Simulation summary

[HSE06] GeSi₂N₄ [Pm, monoclinic], neutral missing Ge atom (site 2 of 2), simulation box of 28 atoms: calculated widest gap near the Fermi level = 2.310 eV, calculated gap between filled and empty levels = 0.000 eV, net spin moment of the cell = 4 μB, largest spin moment on one atom = 0.664 μB
[PBE+D3(BJ)] zinc-blende CdTe(110) slab, 7.0 Å thin film: ionization potential = 5.3 eV [experiment: ionisation energy = 5.78 eV ((110) face, photothreshold)]
[PET-OMAD-S (machine-learned potential)] scheelite-type ReNaO₄(001) slab, 5.8 Å thin film: surface energy = 0.2 J/m²
[PBE] CsBr [I4/mmm, tetragonal], Br-site S, -1.5% (001) epitaxial strain, dopant fraction 1/16: lattice constant a = 5.145 Å, lattice constant c = 7.423 Å, mean distance from the doped site to its 6 nearest neighbours = 3.627 Å, change in volume per atom = -0.123 %
[LAK] AlGaInP₃(010) slab [Cm, monoclinic], 8.0 Å thin film: ionization potential = 5.9 eV
[LDA] pyrite-type TiO₂ [Pa3̄, cubic] (remark: doubtful: it includes the strain energy of another functional's geometry): formation energy = -3.2 eV per atom [experiment: TiO2 (rutile, P42/mnm): formation enthalpy = -912.7 kJ/mol (298 K)]
[LAK] Ge₃Si₃N₈ [P6̄, hexagonal], Ge-site Ga, site fraction 1/6 (remark: doubtful: the moment doesn't fit the electron count, so bands are partly filled on this k-mesh): calculated widest gap near the Fermi level = 3.762 eV, calculated gap between filled and empty levels = 0.000 eV
[PBE] AlScO₃ [R3c, rhombohedral]: hole mass (harmonic mean over directions) = 1.114 m_e, shear modulus (Hill average) = 98.10 GPa, Young's modulus (Hill average) = 248.8 GPa, elastic constant C11 = 361.4 GPa, elastic constant C12 = 162.8 GPa [experiment: AlScO3 (perovskite, Pnma): shear modulus = 140 GPa (isotropic aggregate value)]
[PBEsol] CoVZrSi₂ [I4̄m2, tetragonal], Si-site Ge, 10% Ge substitution: lattice constant a = 3.726 Å, lattice constant c = 10.38 Å, mean distance from the doped site to its 5 nearest neighbours = 2.394 Å, change in volume per atom = 0.614 %
[PW91] SnCu₃ [P6₃/mmc, hexagonal], Sn-site Zn, site fraction 1/6: density of states within about 0.4 eV of the Fermi level = 0.282 states/eV per atom
[PBEsol] MoP2 [C2/m]: shortest distance between two atoms = 2.196 Å
[PBE] AlZnPd₄(100) slab [Pmn2₁, orthorhombic], 8.1 Å thin film (remark: doubtful: it includes the strain energy of another functional's geometry): surface energy = 1.4 J/m²
[PBEsol] GaZnPtSr(112̄0) slab [R3m, rhombohedral], 10.9 Å thin film: work function = 3.6 eV
[HSE06@PBE] SnHfO₄(100) slab [Cmmm, orthorhombic], 13.4 Å thin film: ionization potential = 8.7 eV
[PBE+D3] ilmenite-type ZnSnO3 [R-3], (10-11) surface, 8.9 Å film: calculated smallest direct gap = 1.085 eV [experiment: bulk ZnSnO3 (R-3): optical gap = 3.7 eV (at an unstated temperature, by optical absorption)]
[HSE06@PBE] GaIn₃N₄ [Pm, monoclinic], Ga-site Al, site fraction 1/4: calculated widest gap near the Fermi level = 1.188 eV, calculated gap between filled and empty levels = 1.188 eV
[LDA] marcasite-type RuAs₂(100) slab, 13.6 Å thin film: work function = 5.0 eV
[LDA] KNaGe7 [P3m1] (remark: doubtful: it includes the strain energy of another functional's geometry): formation energy = 0.1 eV per atom
[MACE-MPA-0 (machine-learned potential)] Zr₃HfN₄ [Pm3̄m, cubic], neutral H interstitial defect, supercell size: 32 atoms, reference: pure elements: formation energy = 0.9 eV
[r²SCAN+rVV10] ThSb₂(100) slab [P4/nmm, tetragonal], 8.7 Å thin film (remark: doubtful: it includes the strain energy of another functional's geometry): surface energy = 1.2 J/m²
[PBEsol] ZnCdTe₂(112̄0) slab [R3m, rhombohedral], 9.0 Å thin film: ionization potential = 5.3 eV
[B3LYP] stishovite (SiO2) [P42/mnm], Ag substituting for Si, 1 in 8: calculated widest gap near the Fermi level = 4.385 eV, calculated gap between filled and empty levels = 0.000 eV [experiment: undoped SiO2 (P42/mnm): optical gap = 8.75 eV (single crystal, 290 K, optical absorption threshold)]
[CHGNet 0.3.0 (machine-learned potential)] Sn(001) slab [Fm3̄m, cubic], 9.5 Å thin film: surface energy = 0.2 J/m² [experiment: Sn (I41/amd): mean surface energy = 0.685 J/m² (in Sn vapour, wire stretching)]
[LDA] ReSSe [P3̄m1, trigonal], ultrathin sheet, 4-layer-thick film: density of states within about 0.2 eV of the Fermi level = 0.652 states/eV per atom